MACE-MPA-0 (machine-learned potential) predicts that SrLaFe2O6 (P4/mmm) (+2% uniaxial strain along [001], other dimensions held) has a strain energy of 3.546 meV per atom and a tension-positive uniaxial stress of 4.524 GPa.
r2SCAN predicts that NbHf3O8 (P2/m) has a shortest center-to-vertex distance in the Hf coordination polyhedron of 2.064 Å and a longest Hf–X distance (X = first-shell neighbor) of 2.089 Å.
rigid-ion Morse (force field) gives cubic SrTiO3 (Pm-3m) (+2% biaxial strain in the (001) plane) a mean atomic volume of 12.3 Å³/atom. In the lab, unstrained SrTiO3 (Pm-3m) shows a volume of 11.91 Å³/atom (diffraction).
LDA predicts that intermetallic Li₂Ga (#189) has a mean atomic volume of 14.8 Å³/atom. When Li2Ga (Cmcm) is measured, the volume is 15.83 Å³/atom (diffraction).